Simulation summary

| Formula | Space group | Case | Method | Remark | Result | experiment |
|---|---|---|---|---|---|---|
| In3BP4 | P-43m | - | DFT-LDA | - | electron band mass 0.28 m₀ | - |
| hexagonal NiTe | - | - | DFT (PBEsol) | - | bulk modulus B 119 GPa | bulk modulus 103 GPa |
| L12 PdCu$_{3}$ | - | +1.6% biaxial strain in the (001) plane | optB86b-vdW | doubtful | average Fermi velocity 7.003 10⁵ m/s | - |
| KSnP | P63mc | - | PBEsol+SOC | - | m$_{h}$* (harmonic average over directions) 0.386 m₀ | - |
| hexagonal close-packed Zn | - | at 4 GPa | DFT (PBEsol) | - | ΔV/V$_{0}$ -4.562 % | - |
| c-BN | - | +1.2% uniaxial strain along [001] | DFT (PBEsol) | - | V/N 5.9 Å³/atom | unstrained BN (F-43m): volume 5.91 Å³/atom (diffraction) |
| antifluorite Mg$_{2}$Si | - | -2.4% uniaxial strain along [111] | DFT (PBEsol) | - | V/N 20.8 Å³/atom | unstrained Mg2Si (Fm-3m): volume 21.22 Å³/atom (diffraction) |
| KTaO3 | Pm-3m | at 20 GPa | LAK | doubtful | m$_{h}$* (harmonic average over directions) 1.410 m₀ | - |
| PbAs$_{2}$O$_{6}$ | P$\bar{3}$1m, trigonal | on the lattice of PbSb2O6 | DFT (PBEsol) | - | mean nearest-neighbor separation 2.025 Å; mean bond length between the As site and its 6 nearest neighbours 1.946 Å | - |
| Li3AuO | Pm-3m | - | DFT (PBEsol) | - | isotropic Poisson ratio (VRH) 0.238; isotropic aggregate V$_{P}$ 4.027 km s⁻¹; transverse sound velocity v$_{t}$ of the polycrystalline aggregate 2.362 km s⁻¹; elastic Debye temperature θ$_{D}$ 341.4 K | - |
| zinc-blende ZnSe | F-43m | +2% biaxial strain in the (001) plane | PET-OMat-S+D3(BJ) (machine-learned potential) | - | V/N 23.0 Å³/atom | unstrained ZnSe (F-43m): volume 22.76 Å³/atom (diffraction) |
| KS$_{3}$Br | R3m, rhombohedral | - | PBEsol+D3(BJ) | doubtful | m$_{h}$* (harmonic average over directions) 4.018 m₀ | - |